PET-MAD-S 1.6 (machine-learned potential) run on Ta2WMoP4 in Amm2, orthorhombic, neutral V_{P} defect (next to 1 Mo, 4 Ta and 1 W), 24-atom cell, from the pure elements finished: formation energy E_f = 3.3 eV
DFT (PBEsol) run on alpha-quartz GeO2 in P3221, trigonal finished: cell parameter a = 4.988 Å, c lattice constant = 5.691 Å, ρ_calc = 4.251 g/cc, mean nearest-neighbor separation = 1.752 Å, average bond length from Ge to its 4 closest atoms = 1.755 Å; vs experiment: a = 4.987, c = 5.652 Å (α-quartz type, 299 K), density = 4.228 g/cm³ (α-quartz type, 298 K)
DFT (LDA) run on (110)-oriented Cr3Te surface in Fm-3m, cubic, 8.3 Å film finished: electron work function = 4.3 eV
HSE06+D3(BJ) run on CdH2O2, F_{O} defect in a sheet, 1 in 14 (remark: doubtful) finished: total spin moment per cell = 0.500 μB, max. atomic spin moment ms = 0.011 μB
DFT (PBE) run on (001)-oriented IrCoSi2 surface in P21, monoclinic, 4.6 Å film finished: electron work function = 4.7 eV
DFT (PBE) run on zinc blende CdSe in F-43m, cubic, neutral O_{i} defect, 32-atom cell finished: largest host-atom relaxation distance = 0.747 Å
DFT (LDA) run on bcc Fe, Ag_{Fe} defect, 1 in 32 (remark: doubtful) finished: total spin moment per cell = 68.03 μB
DFT (r2SCAN) run on Cs3RbH4 in Pm-3m, cubic finished: conduction-band effective mass = 0.50 m₀
revPBE+D3(BJ) run on B1 NaF finished: mean atomic volume = 13 A^3/atom; vs experiment: volume = 12.49 Å³/atom (341 K, diffraction)
rSCAN run on (010)-oriented Hg2ZnTe3 surface in Imm2, orthorhombic, 6.9 Å film finished: electron affinity (EA) = 4.0 eV
r²SCAN+rVV10 run on ZrTiSi2 in Pmn21, Al substituting for Si (next to 2 Si, 4 Ti and 3 Zr), 1 in 16 finished: N(E) within ~0.4 eV of EF = 0.343 states/eV per atom
DFT (PBE) run on (110)-oriented Sc3In2N5 surface in I4/mmm, tetragonal, 9.2 Å film finished: surface energy per unit area = 0.9 J m-2
DFT (PBEsol) run on Mn3FePt5Ni7 in P2, monoclinic finished: ρ_calc = 13.45 g/cc, mean nearest-neighbor separation = 2.533 Å, cell parameter a = 5.180 Å, b-axis lattice constant = 7.380 Å, c lattice constant = 5.190 Å, conventional unit-cell parameter β = 91.03 °
DFT (LDA) run on (101)-oriented theta-Al2Cu surface, 5.7 Å film finished: electron work function = 4.6 eV
DFT (r2SCAN) run on Li2AuGa in F-43m, cubic finished: mean atomic volume = 15 A^3/atom; vs experiment: volume = 14.81 Å³/atom (diffraction)
AM05 run on TaNbW2C4 in P3m1, trigonal, neutral V_{W} defect (site 1 of 2), 32-atom cell finished: N(E) within ~0.4 eV of EF = 0.229 states/eV per atom
DFT (LDA) run on cristobalite-like GeSe2 in I-42d, (110) surface, 10.2 Å film (remark: doubtful: it includes the strain energy of another functional's geometry) finished: surface energy per unit area = 0.6 J m-2
SevenNet-l3i5 (machine-learned potential) run on (11-20)-oriented TiSiC2 surface in P3m1, trigonal, 9.7 Å film finished: surface energy per unit area = 1.6 J m-2
hybrid DFT (HSE06) run on ScCdInO4 in R3m, rhombohedral, neutral Cd_{i} defect, 28-atom cell finished: theoretical widest DOS gap near the Fermi level EF = 1.598 eV, theoretical energy gap between occupied and unoccupied states = 1.028 eV
revPBE run on Li2HfWO6 in R3 (remark: doubtful: it includes the strain energy of another functional's geometry) finished: ΔHf = -2.4 eV atom⁻¹
DFT (PBE) run on Si2CGe in P-4m2, tetragonal, neutral V_{C} defect, under -1% of biaxial strain in the (001) plane (on the ordered crystal's own axes), 32-atom cell, from the pure elements (remark: doubtful) finished: formation energy E_f = 0.4 eV
vdW-DF-cx run on K2AgBi in Cmcm, orthorhombic, Ge_{Bi} defect, 25% Ge finished: total spin moment per cell = 1 μB, max. atomic spin moment ms = 0.547 μB
hybrid DFT (HSE06) run on (11-20)-oriented ScAlN2 surface in R3m, rhombohedral, 6.6 Å film finished: electron affinity (EA) = 2.0 eV
DFT (LDA) run on (010)-oriented PdNiSi2 surface in Pmn21, orthorhombic, 5.3 Å film (remark: doubtful) finished: N(E) within ~0.2 eV of EF = 0.681 states/eV per atom